Computed values

LuOF (R3̄m), (0001) surface, thickness t = 6.2 Å by LDA => surface energy per unit area 1.3 J/m2
LiBiI₄ (Imma), (110) surface, thickness t = 12.5 Å by SevenNet-0 (machine-learned potential) => surface energy per unit area 0.1 J/m2
CuAl₃ (C2/m), (010) surface, thickness t = 9.8 Å by EAM (force field) => surface energy per unit area 1.3 J/m2
ScAuGe (P6₃mc), platinum substitutional on gold (PtAu), 1 in every 12 substituted by PBE => cell parameter a 4.356 Å, cell length c 6.913 Å, average of the 7 shortest interatomic distances from the doping site 2.676 Å, per-atom volume change ΔV/V_0 -0.462 %
V₂NbTa₂C₅ (Immm), (001) surface, thickness t = 23.0 Å by PBEsol => surface energy per unit area 3.8 J/m2
Ca₃Hf₃Sn₂C₂ (P4̄m2), tantalum substitutional on hafnium (TaHf) (site 1 of 2), 8.33% Ta-doped by PBEsol => density of states within about 0.4 eV of the Fermi energy 0.478 states/eV per atom
GeSiO₄ (Cmmm), indium substitutional on silicon (InSi), 1 in every 4 substituted by vdW-DF-cx (remark: doubtful: it includes the strain energy of another functional's geometry) => substitution energy 6.0 eV
CoSn2 (I4/mcm) by BLYP => density of states within about 0.4 eV of the Fermi energy 0.526 states/eV per atom
Ni, (001) surface, thickness t = 5.2 Å by PBE (remark: doubtful: it includes the strain energy of another functional's geometry) => surface energy per unit area 2.2 J/m2 [experiment: Ni (Fm-3m): mean surface energy 2.28 J/m²]
RuIn3 (P42/mnm) by r²SCAN => mean atomic volume 23 A^3/atom
CuCr2S4 (I41/amd) by PBEsol => density of states within about 0.4 eV of the Fermi energy 0.404 states/eV per atom, spin polarization around the Fermi energy 79.41 %, maximum local spin moment 2.411 Bohr magnetons
VNiF (R3m), (112̄0) surface, thickness t = 6.6 Å by LDA => density of states within about 0.2 eV of the Fermi energy 1.010 states/eV per atom
C15 ScFe₂, yttrium substitutional on scandium (YSc), 1 in every 8 substituted by PBE => density of states within about 0.4 eV of the Fermi energy 0.835 states/eV per atom, net spin magnetisation per cell 22.44 Bohr magnetons, maximum local spin moment 1.796 Bohr magnetons
rhombohedral BN, ultrathin sheet, 1L nanosheet by LDA => VBM depth below vacuum 6.1 eV
GeSi₂N₄ (Cc) by AM05 (remark: doubtful: it includes the strain energy of another functional's geometry) => heat of formation -0.7 eV/atom
InBi (P4/nmm), (100) surface, 7.3 Å film by PBEsol => work function Φ 4.0 eV
Sn₃GeO₈ (I4̄2m) by PBE => mass density 6.814 g/cm³, mean distance to the closest neighbouring atom 1.952 Å, cell parameter a 4.998 Å, cell length c 10.86 Å, mean interatomic distance between tin and its 4 nearest neighbouring atoms 2.082 Å
SnSSe (P3̄m1), tantalum substitutional on tin (TaSn), -0.8% biaxial strain in the (0001) plane (indexed on the ordered cell), 12.5% Ta doping by LDA (remark: doubtful) => net spin magnetisation per cell 0.000 Bohr magnetons, maximum local spin moment 0.000 Bohr magnetons
L10 PtZn (P4/mmm) by PBE => mean atomic volume 15 A^3/atom [experiment: volume 14.40 Å³/atom (diffraction)]
YAl₅N₆ (C2/m) by PBE => mean interatomic distance between aluminum and its 6 nearest neighbouring atoms 2.097 Å
FeCoB₂ (Pmc2₁), (010) surface, thickness t = 11.7 Å by PBEsol => work function Φ 4.8 eV
ZnO, (101̄0) surface, thickness t = 5.6 Å by HSE06@PBE => VBM depth below vacuum 7.3 eV [experiment: ionisation energy 8 eV ((10-10) face)]
LaY₃N₄ (Pm3̄m) by LDA => calculated energy band gap 0.0 eV
MgCdZn₃Se₅ (R3m), (112̄0) surface, thickness t = 8.2 Å by WC => E_vac − E_CBM 3.9 eV